Simulation summary

Cd2STe [P3m1], +1.5% biaxial strain in the (0001) plane
functional: DFT (PBEsol)
lattice constant a: 4.403 Å
lattice constant c: 7.033 Å
density: 5.407 g/cm³
mean distance to the nearest neighbour: 2.604 Å
shortest distance from Cd to its first shell of neighbours: 2.520 Å
longest distance from Cd to its first shell of neighbours: 2.809 Å

GeSiCSn [Pmm2], at 15 GPa
functional: DFT (PBEsol)
volume: 15.8 Å³/atom

monoclinic NaOH [P21/m], -2% biaxial strain in the (001) plane
functional: DFT (PBEsol)
remark: without LO-TO splitting
highest zone-center phonon: 3675 cm-1

Mo7WN8 [P3m1], -4.5% biaxial strain in the (0001) plane
functional: AM05
calculated band gap: 0.00 eV

NbPb2ScO6 [Amm2], -4.5% biaxial strain in the (100) plane
functional: DFT (PBEsol)
electron effective mass: 1.20 m_e

Cu2SSe [P3m1], +2% biaxial strain in the (0001) plane, other dimensions held
functional: DFT-LDA
density of states within about 0.4 eV of the Fermi level: 0.339 states/eV per atom
energy relative to the unstrained cell: 9.281 meV/atom
mean in-plane stress, positive in tension: 3.935 GPa

Ti2NbVN4 [Pmmm], -1% biaxial strain in the (001) plane
functional: GFN1-xTB (tight binding)
energy relative to the unstrained cell: 2.486 meV/atom
mean in-plane stress, positive in tension: -4.626 GPa

Al3GaZn2O8 [Cm], -1.5% biaxial strain in the (001) plane
functional: DFT (PBE)
lattice constant a: 17.09 Å
lattice constant b: 3.071 Å
lattice constant c: 5.489 Å
density: 4.739 g/cm³
mean distance to the nearest neighbour: 1.912 Å
shortest distance from Al to its first shell of neighbours: 1.761 Å

stannite GaZn2CuSe4
functional: DFT (PBE)
density: 5.198 g/cm³
mean distance to the nearest neighbour: 2.454 Å
lattice constant a: 5.712 Å
lattice constant c: 11.36 Å
mean distance from the Zn site to its 4 nearest neighbours: 2.485 Å

AlB5N6 [P-62m], at 0.5 GPa
functional: HSE06@PBE
calculated smallest direct gap: 5.246 eV

Cs4WSeO6 [P3]
functional: PET-MAD-S 1.6 (machine-learned potential)
remark: without LO-TO splitting
highest zone-center phonon: 932 cm-1

Sc2Ge2O5 [P-3m1]
functional: rVV10
volume: 13.3 Å³/atom

InTeI [P21/c], on the lattice of AuTeI
functional: PBE+D3(BJ)
electron effective mass: 0.41 m_e

InBPAs [P-4m2]
functional: PET-MAD-S 1.6 (machine-learned potential)
volume: 18.9 Å³/atom

Li2SiWO6 [P4/m]
functional: AM05
remark: doubtful
hole mass (harmonic mean over directions): 2.305 m_e

NiPdPtFe [Cmmm], -0.75% biaxial strain in the (001) plane
functional: EAM (force field)
volume: 12.8 Å³/atom

CaCu5-type Co5La, -1% biaxial strain in the (0001) plane
functional: DFT (PBE)
density of states within about 0.2 eV of the Fermi level: 1.636 states/eV per atom
spin polarisation near the Fermi level: -80.84 %
largest spin moment on one atom: 1.482 μB
energy relative to the unstrained cell: 1.425 meV/atom
mean in-plane stress, positive in tension: -1.662 GPa
measured: unstrained Co5La (P6/mmm): ordered moment 1.6 μB (for Co, 293 K, time-of-flight neutron powder diffraction)

ZrSi5N8 [Pm], on the lattice of GeSi5N8
functional: AM05
hole mass (harmonic mean over directions): 1.165 m_e

Fe3SSe2 [P4/nmm]
functional: DFT-LDA
magnetic moment: 0.00 μB/atom

Pt10CaSr [P6/mmm], on the lattice of BaSrPt10
functional: DFT (PBE)
mean distance to the nearest neighbour: 2.791 Å
mean distance from the Ca site to its 18 nearest neighbours: 3.418 Å

ZrSeTe, sheet, -1.5% biaxial strain in its plane
functional: vdW-DF-cx
remark: doubtful
work function: 4.90 eV

GeSb2S2Te2 [I-4m2]
functional: DFT-LDA
remark: doubtful: it includes the strain energy of another functional's geometry
formation energy: -0.04 eV/atom

AlGaP2 [Cm]
functional: MACE-MPA-0 (machine-learned potential)
volume: 20.9 Å³/atom

TaOS [Cmmm], at 8 GPa
functional: DFT (PBE)
lattice constant a: 6.684 Å
lattice constant b: 8.465 Å
lattice constant c: 3.172 Å
density: 8.474 g/cm³
mean distance to the nearest neighbour: 2.166 Å